{"compound": "NaCdP", "space_group": "P6̄m2", "method": "DFT-PBEsol", "remark": "without LO-TO splitting", "highest optical phonon frequency at Γ [cm⁻¹]": 294}
{"compound": "SrSnPbTe₃", "space_group": "Imm2", "method": "PET-OMAD-S (machine-learned potential)", "remark": "without LO-TO splitting", "highest optical phonon frequency at Γ [cm⁻¹]": 149}
{"compound": "Ba₃SrTaNbSe₉", "space_group": "P3m1", "method": "DFT-PBEsol", "remark": "without LO-TO splitting", "highest optical phonon frequency at Γ [cm⁻¹]": 276}
{"compound": "anti-La2O3-type trimagnesium dinitride", "method": "DFT-HSE06", "remark": "without LO-TO splitting", "highest optical phonon frequency at Γ [cm⁻¹]": 554}
{"compound": "CaPd₂Ga₃", "space_group": "P6/mmm", "method": "DFT-PBEsol", "remark": "without LO-TO splitting", "highest optical phonon frequency at Γ [cm⁻¹]": 264}
{"compound": "HfZr₂Co₃Zn₃In₃", "space_group": "Imm2", "system": "+1% biaxial strain in the (001) plane", "method": "PET-MAD-S 1.6 (machine-learned potential)", "remark": "without LO-TO splitting", "highest optical phonon frequency at Γ [cm⁻¹]": 227}
{"compound": "TaS2", "space_group": "R-3m", "system": "-2.4% uniaxial strain along [1-100]", "method": "r2SCAN+D3(BJ)", "remark": "without LO-TO splitting", "highest optical phonon frequency at Γ [cm⁻¹]": 386, "experiment": "unstrained TaS2 (2H, P63/mmc): highest zone-centre phonon 404 cm⁻¹ (single crystal, 300 K, Raman spectroscopy)"}
{"compound": "carborundum", "space_group": "P3m1", "system": "+3% biaxial strain in the (11-20) plane, other dimensions held", "method": "DFT-PBEsol", "remark": "without LO-TO splitting", "highest optical phonon frequency at Γ [cm⁻¹]": 854, "experiment": "unstrained SiC (3-layer polytype, F-43m): highest zone-centre phonon 795 cm⁻¹ (Raman)"}
{"compound": "In₃GaPAs₃", "space_group": "R3m", "method": "MACE-MPA-0 (machine-learned potential)", "remark": "without LO-TO splitting", "highest optical phonon frequency at Γ [cm⁻¹]": 313}
{"compound": "Ag₂Ge₄Sb₅As", "space_group": "Cm", "method": "DFT-PBEsol", "remark": "without LO-TO splitting", "highest optical phonon frequency at Γ [cm⁻¹]": 246}
{"compound": "CsCaAt₃", "space_group": "P6₃/mmc", "method": "DFT-r2SCAN", "remark": "without LO-TO splitting", "highest optical phonon frequency at Γ [cm⁻¹]": 224}
{"compound": "Sr₃Ca₃Pt₃Ag₂Au", "space_group": "C2", "system": "+2.4% biaxial strain in the (100) plane, other dimensions held", "method": "DFT-r2SCAN", "remark": "without LO-TO splitting", "highest optical phonon frequency at Γ [cm⁻¹]": 170}